Calculated properties

Ag₃PS₄ in Pmn2₁, Co interstitial defect by the study of a defect in HSE06 (with r2SCAN's lattice and size correction) → donor level below the CBM (HSE06) 0.86 eV, defect acceptor charge transition level (CTL) relative to EV from the HSE06 hybrid functional 1.88 eV, distance of the deepest charge transition level from the closer band edge, calculated with HSE06 0.86 eV
SnK₃Te₃ in P2₁/c by DFT-HSE06 → calculated smallest direct gap 2.07 eV
hexagonal BaTiO3 in P63/mmc by DFT-HSE06 → average volume per atom 13.1 Å3/atom [observed: volume 13.21 Å³/atom (296 K, diffraction)]
Cd₄TeSe₃ in Pmm2 by an optimally tuned hybrid (PBE-based) → optimally tuned αSR 34.0 %, Wannier function spread (tuning orbital) 3.42 Å²
Cu₂CeSrGe₂ in P3̄m1 by DFT-r2SCAN → modulus of rigidity 44 GPa, Young's modulus of elasticity 109 GPa
Zr₆P₂O in C2/m, Be interstitial defect by DFT-r2SCAN → Be–host binding energy for a single guest atom -1.05 eV, partial atomic volume of a single added Be atom 12.8 Å³, M_tot(host cell + one Be atom) − M_tot(host cell) 0.00 Bohr magnetons
KGe3As3 in Pnma by r2SCAN+rVV10 → crystal elongation from the Wulff construction 1.03, equilibrium crystal shape (ECS) flatness 1.7, surface area fraction of the dominant form on the equilibrium crystal shape 29 %, average surface energy of the equilibrium crystal shape 0.53 J/m², E_form (5 nm NP) -0.137 eV/atom, sphericity Ψ of the equilibrium particle shape 0.88
(001)-oriented Rh₃Cr₂ surface in I4/mmm by DFT-r2SCAN → workfunction 4.57 eV
Ca3SbBr3 in Pm-3m, (210) surface by r2SCAN+rVV10 → surface energy γ 0.59 J/m²
Zr₂MoO₁₂P₂ in Pbcn by DFT-HSE06 → net magnetic moment μ 0.00 μB/atom
(105)-oriented Pt₂Pd₃ surface in I4/mmm by DFT-PBEsol → surface energy γ 1.78 J/m²
Ti₃C₂N in Immm by DFT-PBEsol → net magnetic moment μ 0.00 μB/atom
Zn₄Ti in Imma by r2SCAN+rVV10 → calculated energy band gap 0.00 eV
CaGa in R-3m by DFT-r2SCAN → mass per unit volume 3.09 g/cc, ΔE vs. competing phases 78 meV/atom, crystal binding energy relative to isolated atoms 2.92 eV/atom, DOS at the Fermi level 0.39 per eV per atom
(113)-oriented Pd₅HfSi surface in P4/mmm by DFT-r2SCAN → workfunction 4.82 eV
La5SbTe4 in I4/mmm by r2SCAN+rVV10 → incompressibility 60 GPa
Y₃BBr₃ in I4₁32 by DFT-r2SCAN → modulus of rigidity 32 GPa, Young's modulus of elasticity 79 GPa
Ge₄Te₃S in R3m by DFT-HSE06 → calculated energy band gap 0.35 eV
joséite-A (Bi₄TeS₂) by rev-vdW-DF2 → mass per unit volume 8.01 g/cc, ΔE vs. competing phases 53 meV/atom, DOS at the Fermi level 0.09 per eV per atom [observed: density 8.1 g/cm³ (joseite)]
Al₄InSb₅ in Imm2 by r2SCAN with spin-orbit coupling → electronic band gap Eg at the r²SCAN+SOC level 1.15 eV
ZnScY in Pnma by DFT-r2SCAN → heat of formation -0.28 eV/atom
InNi₃₁ in I4/mmm by DFT-r2SCAN → calculated energy band gap 0.00 eV
FeThAsN in P4/nmm, H interstitial defect by DFT-r2SCAN (remark: may include the filling of a band) → H–host binding energy for a single guest atom -0.79 eV
InPt₂Dy in P6₃/mmc by DFT-PBEsol → incompressibility 141 GPa